We ran r2SCAN+rVV10 on the (103) face of ThCr2Si2-type SrCo2Si2 (space group I4/mmm) (spin-unpolarized) and found that its surface energy is 1.6 J/m².
When AlB2-type ZrB2 (space group P6/mmm) is calculated with r2SCAN+rVV10, the mean atomic volume is 10 Å^3/atom. As measured, it has a volume of 10.18 Å³/atom (diffraction).
We ran the study of a defect (r2SCAN, against HSE06's band edges, with one trapped carrier's self-interaction removed) on As on Se's site in CdZn3Se4 (space group P-43m) and found that its energy of formation of the defect with the Fermi energy at the gap centre, in the growth limit that favours it is 0.72 eV.
We ran r2SCAN+rVV10 on the (110) face of Zn3Al (space group I4/mmm) and found that its surface energy is 0.9 J/m².
When the (110) face of Heusler LiNi2Ge (space group Fm-3m) (spin-unpolarized) is calculated with r²SCAN, the workfunction is 4.0 eV.
When Tl3PO4 (space group P6_3) is calculated with r²SCAN, the elongation ratio of the Wulff shape is 1.85, the flatness of the Wulff construction is 1, the ⟨γ⟩_Wulff is 0.20 J/m², the formation energy at a particle size of 5 nm is -1.646 eV per atom and the sphericity Ψ of the equilibrium particle shape is 0.88.
When AlSi31 (space group I-43m) is calculated with r²SCAN, the crystallographic density D_x is 2.29 g/cm3, the decomposition energy (negative if stable) is 32 meV atom⁻¹, the cohesive energy (E_coh) is 4.60 eV per atom and the D(E_F) is 0.13 per eV per atom.
When LaOs2B2 (space group Fddd) is calculated with r2SCAN+rVV10, the crystallographic density D_x is 11.77 g/cm3, the decomposition energy (negative if stable) is -62 meV atom⁻¹, the cohesive energy (E_coh) is 7.30 eV per atom and the D(E_F) is 0.31 per eV per atom.
We ran HSE on Na7Lu8AgS16 (space group R-3m) and found that its calculated bandgap energy is 3.2 eV.
We ran r2SCAN, against HSE06's band edges on aluminum-site manganese in wurtzite AlN (space group P6_3mc) and found that its donor CTL below the CB minimum is 3.74 eV and its acceptor ionisation energy (E_A − E_V) is 2.72 eV.
We ran r²SCAN on MgCu26 (space group Fm-3m) and found that its incompressibility is 155 GPa.
When LiPtIn2 (space group Fm-3m) is calculated with r²SCAN, the net spin moment is 0.0 μ_B/atom.
When beta-MoB2 is calculated with r2SCAN+rVV10, the crystallographic density D_x is 7.16 g/cm3, the decomposition energy (negative if stable) is -55 meV atom⁻¹, the cohesive energy (E_coh) is 6.63 eV per atom and the D(E_F) is 0.31 per eV per atom. In the lab, it shows a density of 7.12 g/cm³ (rhomb). In the lab, MoB2 (hexagonal, P6/mmm) shows a cohesive energy of 6.55 eV per atom (atomization energy from thermochemical data at 298 K).
We ran r2SCAN+rVV10 on CaIr2Si2 (space group I4/mmm) and found that its net spin moment is 0.0 μ_B/atom.
We ran r²SCAN on Ca2Ir2Cd (space group Immm) and found that its mean atomic volume is 22 Å^3/atom.
When Y2Ir2Cd (space group Immm) is calculated with r²SCAN, the net spin moment is 0.0 μ_B/atom.
We ran r2SCAN+rVV10 on the (100) face of Ti3PbB (space group Pm-3m) and found that its surface energy is 1.9 J/m².
When the (100) face of gamma-Ni is calculated with r2SCAN+rVV10, the surface energy is 2.9 J/m². When Ni (fcc, Fm-3m) is measured, the mean surface energy is 2.27 J/m² (value for 0 K).
When LaSiBr (space group P-3m1) is calculated with r2SCAN+D4, the net spin moment is 0.0 μ_B/atom.
When ScAuAl (space group P-62c) is calculated with r²SCAN, the incompressibility is 113 GPa.
When the (112) face of D022 TaNi3 (space group I4/mmm) (spin-unpolarized) is calculated with r2SCAN+rVV10, the workfunction is 5.0 eV.
When the (110) face of LiRhIn2 (space group Fm-3m) is calculated with r²SCAN, the workfunction is 4.2 eV.
When the (110) face of orthorhombic RuB2 is calculated with r2SCAN+rVV10, the workfunction is 5.4 eV.
We ran r²SCAN on Mg26CoO27 (space group Fm-3m) (remark: the magnetic order is undecided) and found that its highest magnetic moment on any atom is 2.55 μ_B and its net magnetization is 0.07 T.
We ran r²SCAN on the (411) face of RuSi31 (space group I-43m) and found that its surface energy is 1.5 J/m².
When Ga27As26S (space group F-43m) is calculated with r²SCAN, the formation energy from the elements is -0.4 eV per atom.
When CuMg26O27 (space group I4/mmm) is calculated with HSE, the crystallographic density D_x is 3.74 g/cm3.
We ran r²SCAN on ScAu2 (space group I4/mmm) and found that its crystallographic density D_x is 13.27 g/cm3, its decomposition energy (negative if stable) is -94 meV atom⁻¹, its cohesive energy (E_coh) is 4.50 eV per atom and its D(E_F) is 0.34 per eV per atom.
We ran r2SCAN+rVV10 on Ti3PbC (space group Pm-3m) (spin-unpolarized) and found that its crystallographic density D_x is 7.86 g/cm3, its cohesive energy (E_coh) is 5.64 eV per atom and its D(E_F) is 0.816 per eV per atom.
We ran r2SCAN+rVV10 on Heusler Cu2ZrAl (space group Fm-3m) and found that its incompressibility is 145 GPa.
When MgOs3B4 (space group Cmcm) is calculated with r2SCAN+rVV10, the mean atomic volume is 10 Å^3/atom. Measurements on it find a volume of 10.53 Å³/atom (diffraction).
We ran r2SCANh on ordered Ga0.9375Al0.0625N (space group P3m1) and found that its net spin moment is 0.0 μ_B/atom.